Simulation summary

We ran GGA-PBE on tetragonal Sr₂TiRuO₆ in P4/mmm ((001)-plane biaxial strain: -0.75%) and found that its volume is 12 Å³ per atom.
When rhombohedral Ba₂LaTaO₆ in R-3 is calculated with vdW-DF-C09, the volume is 16 Å³ per atom.
When monoclinic ordered Cd₁.₅Mg₀.₅SnO₄ in Pm is calculated with GGA-PBEsol, the volume is 12 Å³ per atom.
We ran GGA-PBEsol on TiHf in Pmm2 and found that its volume is 19 Å³ per atom.
We ran GGA-PBEsol on orthorhombic ordered Zr₀.₅Ti₀.₅O₂ in Cmmm and found that its volume is 12 Å³ per atom.
When Cs2NaBiI6 in P4/mmm (P4/mmm order with 33% unlike pairs) is calculated with r2SCAN meta-GGA, the volume is 49 Å³ per atom.
We ran GGA-PBE on wurtzite AlSb in P63mc and found that its volume is 30 Å³ per atom. In the lab, AlSb (F-43m) shows a volume of 28.86 Å³/atom (diffraction).
We ran GGA-PBEsol on cubic Y₃GaN₄ in Pm-3m and found that its volume is 13 Å³ per atom.